When a neutral cadmium vacancy ($\mathrm{V_{Cd}}$) in Cd$_{2}$HgZnS$_{4}$ (No. 25) (32-atom supercell) is calculated with PBEsol, the calculated max. energy gap near E$_{F}$ is 0.870 eV and the calculated gap between the highest occupied and lowest unoccupied levels is 0.000 eV.

We ran M06-2X on SnGe$_{7}$Si$_{4}$ (No. 6) and found that its calculated max. energy gap near E$_{F}$ is 2.789 eV and its calculated gap between the highest occupied and lowest unoccupied levels is 2.789 eV.

We ran HSE06 on Cu2GaAlS4 (I-42m) and found that its calculated max. energy gap near E$_{F}$ is 2.167 eV and its calculated gap between the highest occupied and lowest unoccupied levels is 2.167 eV.

We ran r²SCAN0 on chlorine-site selenium ($\mathrm{Se_{Cl}}$) in KO$_{2}$Cl (No. 63) (1 out of 8) and found that its calculated max. energy gap near E$_{F}$ is 3.232 eV, its calculated gap between the highest occupied and lowest unoccupied levels is 3.232 eV, its net μ$_{spin}$ per cell is 1 μB and its largest single-site spin moment (m$_{max}$) is 0.338 μB.

We ran LDA on lead-site antimony ($\mathrm{Sb_{Pb}}$) (site 1 of 4) in Pb$_{7}$Se$_{2}$Te$_{5}$ (No. 2) (1 out of 14) (remark: doubtful: the cells may differ in a second way, such as a distortion that only some of them made, so their differences needn't come from the stated change) and found that its calculated max. energy gap near E$_{F}$ is 0.627 eV.

We ran HSE06 on tungsten-site antimony ($\mathrm{Sb_{W}}$) in WAlO$_{4}$ (No. 12) (1 out of 6) and found that its calculated max. energy gap near E$_{F}$ is 2.133 eV, its calculated gap between the highest occupied and lowest unoccupied levels is 0.200 eV and its largest single-site spin moment (m$_{max}$) is 0.505 μB.

We ran DD-RSH-CAM on phosphorus-site antimony ($\mathrm{Sb_{P}}$) (next to 1 Al and 3 Ga) in Ga$_{6}$AlP$_{2}$As$_{5}$ (No. 8) (1 out of 6) and found that its calculated max. energy gap near E$_{F}$ is 1.868 eV and its calculated gap between the highest occupied and lowest unoccupied levels is 1.868 eV.

When NaRhSe$_{2}$ (No. 160) is calculated with LDA, the calculated max. energy gap near E$_{F}$ is 0.381 eV and the calculated gap between the highest occupied and lowest unoccupied levels is 0.381 eV.

We ran rVV10 on sulfur-site phosphorus ($\mathrm{P_{S}}$) (1-fold site) in Bi$_{2}$OS$_{2}$ (No. 129) (doped with 5% phosphorus) and found that its calculated max. energy gap near E$_{F}$ is 0.478 eV and its calculated gap between the highest occupied and lowest unoccupied levels is 0.161 eV. As measured, Bi2OS2 (P4/nmm) has an optical gap of 0.99 eV (from a Tauc plot that assumes a direct transition, at an unstated temperature, by diffuse reflectance, on a powder).

We ran r²SCAN on CsKZnSn (No. 38) and found that its calculated max. energy gap near E$_{F}$ is 0.571 eV and its calculated gap between the highest occupied and lowest unoccupied levels is 0.571 eV.

We ran HSE06 on gallium-site silicon ($\mathrm{Si_{Ga}}$) (site 2 of 3) in In$_{4}$Ga$_{3}$BP$_{8}$ (No. 3) (1 out of 6) and found that its calculated max. energy gap near E$_{F}$ is 1.200 eV and its calculated gap between the highest occupied and lowest unoccupied levels is 0.000 eV.

We ran HSE06 on iridium-site iron ($\mathrm{Fe_{Ir}}$) (site 1 of 2) in SrIr$_{2}$P$_{2}$ (No. 145) (1 out of 18) and found that its calculated max. energy gap near E$_{F}$ is 0.364 eV, its calculated gap between the highest occupied and lowest unoccupied levels is 0.364 eV, its net μ$_{spin}$ per cell is 1 μB and its largest single-site spin moment (m$_{max}$) is 2.172 μB.

We ran evGW0@r²SCAN on a neutral arsenic-on-phosphorus antisite defect ($\mathrm{As_{P}}$) in Ga$_{4}$NPAs$_{2}$ (No. 115) (32-atom supercell) and found that its calculated max. energy gap near E$_{F}$ is 0.589 eV and its calculated gap between the highest occupied and lowest unoccupied levels is 0.589 eV.

We ran HSE06 on a neutral cadmium vacancy ($\mathrm{V_{Cd}}$) (next to 1 S and 3 Te) in MgCd$_{3}$STe$_{3}$ (No. 160) (32-atom supercell) (remark: doubtful: the moment doesn't fit the electron count, so bands are partly filled on this k-mesh) and found that its calculated max. energy gap near E$_{F}$ is 0.930 eV, its calculated gap between the highest occupied and lowest unoccupied levels is 0.000 eV, its net μ$_{spin}$ per cell is 1.5 μB and its largest single-site spin moment (m$_{max}$) is 0.238 μB.

We ran HSE06 on gallium-site copper ($\mathrm{Cu_{Ga}}$) (site 2 of 3) in Ga$_{7}$Te$_{10}$ (No. 155) (1 out of 14) and found that its calculated max. energy gap near E$_{F}$ is 1.706 eV and its calculated gap between the highest occupied and lowest unoccupied levels is 1.706 eV.

When magnesium-site molybdenum ($\mathrm{Mo_{Mg}}$) (site 2 of 2) in clinopyroxene magnesium metagermanate (No. 15) (doped with 12.5% molybdenum) is calculated with MS-PBEl (remark: doubtful: the moment doesn't fit the electron count, so bands are partly filled on this k-mesh), the calculated max. energy gap near E$_{F}$ is 1.583 eV and the calculated gap between the highest occupied and lowest unoccupied levels is 0.000 eV. As measured, undoped MgGeO3 (Pbca) has an optical gap of 5.68 eV (polycrystal, 295 K, diffuse reflectance).

When SnGe3Si6 (I-4m2) is calculated with HSE06, the calculated max. energy gap near E$_{F}$ is 0.830 eV and the calculated gap between the highest occupied and lowest unoccupied levels is 0.830 eV.

We ran HSE06 on a neutral In vacancy (site 2 of 2) in Sc3In2Al3N8 (P2/m) (32-atom cell) and found that its calculated max. energy gap near E$_{F}$ is 2.529 eV and its calculated gap between the highest occupied and lowest unoccupied levels is 0.000 eV.

We ran mBJ on oxygen-site selenium ($\mathrm{Se_{O}}$) in Cu$_{2}$CdO$_{4}$ (No. 88) (doped with 12.5% selenium) and found that its calculated max. energy gap near E$_{F}$ is 0.769 eV and its calculated gap between the highest occupied and lowest unoccupied levels is 0.769 eV.

We ran r²SCAN+rVV10 on ordered GaTe$_{0.5}$S$_{0.5}$ (No. 8) and found that its calculated max. energy gap near E$_{F}$ is 1.587 eV and its calculated gap between the highest occupied and lowest unoccupied levels is 1.587 eV.

We ran HSE06 on oxygen-site nitrogen ($\mathrm{N_{O}}$) in potassium sulphite (K$_{2}$SO$_{3}$) (No. 164) (1 out of 18) and found that its calculated max. energy gap near E$_{F}$ is 3.199 eV, its calculated gap between the highest occupied and lowest unoccupied levels is 2.699 eV, its net μ$_{spin}$ per cell is 1 μB and its largest single-site spin moment (m$_{max}$) is 0.294 μB.

When S substituting for O (2-fold site) in MgVO3 (Cmcm) (1 in 24) is calculated with HSE06, the calculated max. energy gap near E$_{F}$ is 3.330 eV, the calculated gap between the highest occupied and lowest unoccupied levels is 3.330 eV, the net μ$_{spin}$ per cell is 8 μB and the largest single-site spin moment (m$_{max}$) is 0.938 μB.

When antimony-site tin ($\mathrm{Sn_{Sb}}$) (site 2 of 3) in Al$_{6}$AsSb$_{5}$ (No. 5) (1 out of 20) is calculated with HSE06, the calculated max. energy gap near E$_{F}$ is 1.412 eV and the calculated gap between the highest occupied and lowest unoccupied levels is 0.000 eV.

When Rh substituting for Ga in InGaZnO4 (R3m) (1 in 4) is calculated with HSE06, the calculated max. energy gap near E$_{F}$ is 2.314 eV, the calculated gap between the highest occupied and lowest unoccupied levels is 2.314 eV, the net μ$_{spin}$ per cell is 2 μB and the largest single-site spin moment (m$_{max}$) is 1.472 μB. Experimentally, undoped InGaZnO4 (R-3m) has a band gap of 3.27 eV (powder, optical gap).

When copper-site manganese ($\mathrm{Mn_{Cu}}$) (4-fold site) in alpha-copper(II) orthovanadate (1 out of 6) is calculated with HSE06, the calculated max. energy gap near E$_{F}$ is 2.339 eV, the calculated gap between the highest occupied and lowest unoccupied levels is 0.000 eV, the net μ$_{spin}$ per cell is 8 μB and the largest single-site spin moment (m$_{max}$) is 3.764 μB. When undoped Cu3V2O8 (P-1) is measured, the band gap is 2.18 eV (powder, diffuse reflectance).

We ran HSE06 on a neutral Ga-on-In antisite in InGa3P2As2 (P-4m2) (32-atom cell) and found that its calculated max. energy gap near E$_{F}$ is 1.500 eV and its calculated gap between the highest occupied and lowest unoccupied levels is 1.500 eV.

When GeSi$_{5}$ (No. 25) is calculated with mBJ, the calculated max. energy gap near E$_{F}$ is 1.166 eV and the calculated gap between the highest occupied and lowest unoccupied levels is 1.166 eV.

When BaSrAg$_{2}$Te$_{2}$F$_{2}$ (No. 99) is calculated with TPSSh, the calculated max. energy gap near E$_{F}$ is 2.091 eV and the calculated gap between the highest occupied and lowest unoccupied levels is 2.091 eV.

When HgZn3S4 (R3m) is calculated with r²SCAN, the calculated max. energy gap near E$_{F}$ is 0.742 eV and the calculated gap between the highest occupied and lowest unoccupied levels is 0.742 eV.

We ran HSE06 on bismuth-site scandium ($\mathrm{Sc_{Bi}}$) in rhombohedral BiAlO$_{3}$ (No. 161) (1 out of 8) and found that its calculated max. energy gap near E$_{F}$ is 4.360 eV and its calculated gap between the highest occupied and lowest unoccupied levels is 4.360 eV.

When Sr2HgP2 (Cmc21) is calculated with HSE06, the calculated max. energy gap near E$_{F}$ is 1.041 eV and the calculated gap between the highest occupied and lowest unoccupied levels is 1.041 eV.

When oxygen-site sulfur ($\mathrm{S_{O}}$) (site 2 of 2) in Ca$_{2}$MgO$_{3}$ (No. 71) (1 out of 15) is calculated with MS1, the calculated max. energy gap near E$_{F}$ is 4.458 eV and the calculated gap between the highest occupied and lowest unoccupied levels is 4.458 eV.